DFT results

formula  symmetry  case  method  remark  result  measured
trigonal PbNbCSn  P3m1  at 2 GPa  PBE+SOC  -  electronic DOS in a window of about ±0.2 eV centered on the Fermi energy 0.650 states/eV per atom; mean Fermi velocity ⟨v<sub>F</sub>⟩ 3.697 10⁵ m/s  -
tetragonal SnPbGe<sub>2</sub>  P-4m2  +1.5% uniaxial strain along [100]  SCAN  -  electronic DOS in a window of about ±0.2 eV centered on the Fermi energy 0.101 states/eV per atom; E<sub>strained</sub> − E<sub>unstrained</sub> 1.335 meV/atom; σ<sub>uniaxial</sub> (tensile > 0) 1.025 GPa  -
PbSi2N4  P21/m  -  GLLB-SC  doubtful  orientationally averaged effective hole mass (harmonic average) 1.928 m₀  -
monoclinic Zn<sub>3</sub>As<sub>2</sub>S<sub>2</sub>Cl<sub>8</sub>  C2/m  -  HSE06@PBE  -  computed E<sub>g</sub>^dir 3.542 eV  -
tetragonal SmLa  P4/mmm  -  SevenNet-0 (machine-learned potential)  without LO-TO splitting  top zone-centre optical mode 67 cm-1  -
rhombohedral NbTaCSi  R3m  -  MACE-MPA-0 (machine-learned potential)  without LO-TO splitting  top zone-centre optical mode 553 cm-1  -
monoclinic MgCd<sub>2</sub>Se<sub>3</sub>  P2<sub>1</sub>  -0.5% uniaxial strain along [010]  PET-OMAD-S (machine-learned potential)  -  V/N 27 Å³/atom  -
monoclinic FeTi<sub>2</sub>Te<sub>3</sub>Se  Cm  -  PBEsol  -  electronic DOS in a window of about ±0.2 eV centered on the Fermi energy 0.860 states/eV per atom; degree of spin polarisation around E<sub>F</sub> -20.78 %; maximum local spin moment 1.899 μ_B  -
orthorhombic Al<sub>3</sub>GaN<sub>2</sub>As<sub>2</sub>  Fmm2  -  PBE  -  V/N 16 Å³/atom  -
CaBaTi2O6  P4/mmm  -  r2SCAN  -  electron effective mass 0.63 m₀  -
trigonal Ta<sub>3</sub>NbV<sub>2</sub>N<sub>6</sub>  P321  -0.8% biaxial strain in the (0001) plane  PBE  doubtful  electronic DOS in a window of about ±0.4 eV centered on the Fermi energy 0.213 states/eV per atom  -
tetragonal InAgTe<sub>2</sub>  P-42<sub>1</sub>m  +4.5% biaxial strain in the (100) plane  r2SCAN  -  V/N 30 Å³/atom  unstrained InAgTe2 (I-42d): volume 33.02 Å³/atom (diffraction)
tetragonal Sn<sub>2</sub>SSe  P4/nmm  on the lattice of Pb2SSe  r2SCAN+rVV10  doubtful: a control may not isolate what it is meant to, or may not be quite as described  computed E<sub>g</sub>^dir 0.525 eV  -
rhombohedral Y<sub>2</sub>ScInN<sub>4</sub>  R3m  -  PBEsol  -  a-axis length 3.352 Å; cell length c 32.23 Å; D<sub>calc</sub> 6.252 g/cm^3; average nearest-neighbor distance 2.334 Å; minimum first-shell coordination distance d<sub>min</sub> of In 2.338 Å; maximum first-shell In–neighbour separation r<sub>max</sub> 2.367 Å  -
GaAlAsBi  R3m  -  PBE  -  a-axis length 4.314 Å; cell length c 21.19 Å; D<sub>calc</sub> 5.552 g/cm^3; average nearest-neighbor distance 2.568 Å; minimum first-shell coordination distance d<sub>min</sub> of Al 2.484 Å; maximum first-shell Al–neighbour separation r<sub>max</sub> 2.706 Å  -
trigonal CsLi<sub>3</sub>S<sub>2</sub>  P-3m1  -  MS2  -  lowest zone-centre optic mode frequency (negative when imaginary) -65.05 cm-1  -
YTaO4  P-4m2  at 2.5 GPa  HSE06@PBE  -  computed E<sub>g</sub>^dir 4.822 eV  YTaO4 (C2/c) at ambient pressure: band gap 5.0 eV (transmittance)
orthorhombic mercury selenide (HgSe)  Cmcm  -  LDA  -  V/N 24 Å³/atom  HgSe (F-43m): volume 28.07 Å³/atom (diffraction)
MgNiO2  R-3m  +2.4% biaxial strain in the (0001) plane  mBJ  doubtful  orientationally averaged effective hole mass (harmonic average) 2.052 m₀  -
NbGe2Sb  P3m1  -  r2SCAN+rVV10  doubtful: it includes the strain energy of another functional's geometry  formation energy per atom 0.3 eV/atom  -
SrCaTi2O6  I-42m  +1% uniaxial strain along [110]  r2SCAN  -  E<sub>strained</sub> − E<sub>unstrained</sub> 0.878 meV/atom; σ<sub>uniaxial</sub> (tensile > 0) 2.672 GPa  -
BaCoFeAs2  I-4m2  -  PW91  -  electronic DOS in a window of about ±0.2 eV centered on the Fermi energy 0.547 states/eV per atom  -
HgSnBr<sub>6</sub>  -  two-dimensional crystal  PBE  -  average nearest-neighbor distance 2.686 Å; vertical distance between the top and bottom atoms 3.131 Å; a-axis length 7.043 Å; mean Hg-site bond distance (CN = 6) 2.862 Å  -
WReO6  Pmma  -  rev-vdW-DF2  doubtful  electronic DOS in a window of about ±0.4 eV centered on the Fermi energy 0.220 states/eV per atom  -